| compound | symmetry | system | functional | remark | result | experiment |
|---|---|---|---|---|---|---|
| LiO | F4̄3m | - | MS2 | - | energy of formation -0.60 eV per atom | Li2O2 (P63/mmc): formation enthalpy = -151.9 kcal/mol (298 K) |
| Y₄Rh₃Pt | P4/mmm | +1% biaxial strain parallel to (110) | r2SCAN | - | lattice constant a 4.842 Å; lattice constant c 6.974 Å; density 8.732 g/cm³; mean distance to the nearest neighbour 2.980 Å; shortest distance from Y to its first shell of neighbours 2.977 Å; longest distance from Y to its first shell of neighbours 2.990 Å | - |
| Co₃Ru₇ | C2/m | - | PET-OMat-S (machine-learned potential) | - | shear modulus (Hill average) 154.0 GPa; Young's modulus (Hill average) 387.3 GPa; Poisson's ratio (Hill average) 0.258; longitudinal speed of sound in a polycrystal 6.421 km/s; transverse speed of sound in a polycrystal 3.668 km/s; elastic Debye temperature 518.4 K | - |
| Ir2CoPdSi2 | P3m1 | - | optB88-vdW | - | net moment 0.13 μB per atom | - |
| Ir₄Ni₃Ga | I4/mmm | - | MS-PBEl | - | density of states within about 0.2 eV of the Fermi level 1.067 states/eV per atom | - |
| orthorhombic Ta₃N₅ | - | +0.5% biaxial strain parallel to (100) | r2SCAN | - | hole mass (harmonic mean over directions) 0.549 m_e; energy relative to the unstrained cell 0.669 meV/atom; mean in-plane stress, positive in tension 1.859 GPa | - |
| BaSrTi₂Sn₄O₁₂ | I4mm | -2% biaxial strain parallel to (001) | PBEsol | - | strain normal to the (001) plane 6.604 % | - |
| Sr2GaNbO6 | I4/m | - | PBEsol | - | shear modulus (Hill average) 58.44 GPa; Young's modulus (Hill average) 157.4 GPa; elastic constant C11 288.4 GPa; elastic constant C12 88.38 GPa; elastic constant C13 125.3 GPa | - |
| cubic SrVO₃ | - | - | PBEsol | - | energy of formation -2.83 eV per atom | - |
| K₂BaSiSe₄ | I4̄2m | - | rSCAN | - | hole mass (harmonic mean over directions) 1.069 m_e | - |
| Sr₃SnTe₄ | Pmm2 | - | PET-OMat-S (machine-learned potential) | - | bulk modulus 31 GPa | - |
| CdAl₂O₄ | Imma | - | HSE06 | - | elastic Debye temperature 638.0 K | - |
| rock-salt CdO | - | uniaxially strained by +2.25% along [001], zero transverse strain | PBEsol | without LO-TO splitting | top optical phonon 261 cm⁻¹ | unstrained CdO (rocksalt, Fm-3m): highest zone-centre phonon = 262 cm⁻¹ (infrared measurements) |
| Mg4La4Zn3CdIn4 | P-43m | - | PET-OMat-S (machine-learned potential) | - | bulk modulus 50 GPa | - |
| Y₂Ga₃ | Cmcm | - | r2SCAN | - | lattice constant a 4.224 Å; lattice constant b 25.39 Å; lattice constant c 4.127 Å; density 5.808 g/cm³; mean distance to the nearest neighbour 2.699 Å | - |
| CdSe | P63/mmc | - | WC | - | density of states within about 0.2 eV of the Fermi level 0.056 states/eV per atom | - |
| MnRu₂As | P4/mmm | 120-degree spiral spin configuration | HSE06 | - | net moment 0.00 μB per atom | - |
| CdSnMg₂O₄ | Pmm2 | - | MS0 | - | onset of strong absorption (10 per μm) 1.570 eV; reflectance at 589 nm 20.01 %; refractive index at 589 nm 2.353; extinction coefficient at 589 nm 0.725; refractive index at 193 nm 1.767; extinction coefficient at 193 nm 0.956 | - |
| C4H11NO2Se | Pmn21 | - | rVV10 | - | hole mass (harmonic mean over directions) 1.351 m_e; shear modulus (Hill average) 8.39 GPa; Young's modulus (Hill average) 20.98 GPa; Poisson's ratio (Hill average) 0.251 | - |
| Ta₃NbW₂C₃ | P3m1 | - | MACE-MPA-0 (machine-learned potential) | - | volume 13.4 Å³ per atom | - |
| Sr₂ZrPbO₆ | C2/m | - | r2SCAN | doubtful | hole mass (harmonic mean over directions) 1.303 m_e | - |
| NaCaP | F4̄3m | - | PBEsol+D3 | - | Poisson's ratio (Hill average) 0.254; longitudinal speed of sound in a polycrystal 5.793 km/s; transverse speed of sound in a polycrystal 3.329 km/s; elastic Debye temperature 376.8 K | - |
| MnCuSi | Cm | - | SevenNet-l3i5 (machine-learned potential) | - | energy of formation -0.14 eV per atom | - |
| Sr₂Ca₂SiGe | Imma | -3% biaxial strain parallel to (001) | r2SCAN | - | volume 30.4 Å³ per atom | - |